Simulation summary

At the HSE level, tetragonal Sc2RuPt (P4/mmm, #123) (biaxial ε∥ = +2%, (100) plane) shows a volume per atom of 17.3 Å3/atom.

At the r2SCAN+rVV10 level, Sc2SeTe2 (R-3m) shows a second-order elastic constant C33 of 44.76 GPa, a second-order elastic constant C44 of 14.54 GPa and a ν_VRH of 0.221.

At the HSE level, SrMgPdGe2 (I-4m2) (+3% shear strain between [100] and [001]) (remark: without LO-TO splitting) shows a highest optical phonon frequency at Γ of 282 cm^-1.

According to GW (G₀W₀@r2SCAN), hexagonal In2AlAs3 (P63mc, #186) has a computed minimum direct energy gap of 1.070 eV.

According to r²SCAN, orthorhombic Al4P2AsSb (Pmm2, #25) (pressurized to 1.5 GPa) (remark: without LO-TO splitting) has a highest optical phonon frequency at Γ of 414 cm^-1.

According to GGA-PBEsol, tetragonal Li3InAl2S6 (I-4, #82) has a bulk elastic modulus of 45 GPa.

According to r²SCAN, orthorhombic KTlSeS (Ima2, #46) (+0.75% [010] uniaxial strain) (remark: without LO-TO splitting) has a highest optical phonon frequency at Γ of 272 cm^-1.

At the GW (G₀W₀@PBEsol) level, monoclinic Ag2ZnSiS2Te2 (C2, #5) shows a computed E_gap of 1.45 eV.

According to rigid-ion Morse (force field), 2H-CuAlO2 (P63/mmc) (-1.2% biaxial strain in the (11-20) plane) has a volume per atom of 9.7 Å3/atom. When unstrained CuAlO2 (P63/mmc) is measured, the volume is 9.99 Å³/atom (diffraction).

At the GGA-PBEsol level, 1T-PdTe2 ([11-20] axis strained by +2%, remaining dimensions unchanged) shows a computed E_gap of 0.00 eV. As measured, unstrained PdTe2 (C6, P-3m1) has a band gap of 0 eV (a metal, no gap).

According to DFT-LDA, tetragonal TaNbCo4Al6 (I4/mmm, #139) has a volume per atom of 12.6 Å3/atom.

At the DFT-LDA level, PdCu5 (P-62m) shows a volume per atom of 11.6 Å3/atom.

At the DFT-LDA level, cubic BN ([111] axis strained by +3.6%, remaining dimensions unchanged) shows an elastic strain energy of 22.25 meV per atom and a σ (uniaxial, tension positive) of 33.02 GPa.

According to HSEsol, Sr4Bi2O (I4/mmm) has a computed E_gap of 1.36 eV.

At the r²SCAN level, tetragonal AgSb3 (P4/mmm, #123) shows a ΔHf of 0.31 eV per atom.

At the MACE-MPA-0 (machine-learned potential) level, VRhCo4 (F-43m) shows a polycrystalline shear modulus in the Voigt-Reuss-Hill approximation of 98.99 GPa, a VRH Young's modulus of 259.1 GPa, a second-order elastic constant C11 of 343.4 GPa, a second-order elastic constant C12 of 166.8 GPa, a second-order elastic constant C44 of 106.8 GPa and a ν_VRH of 0.309.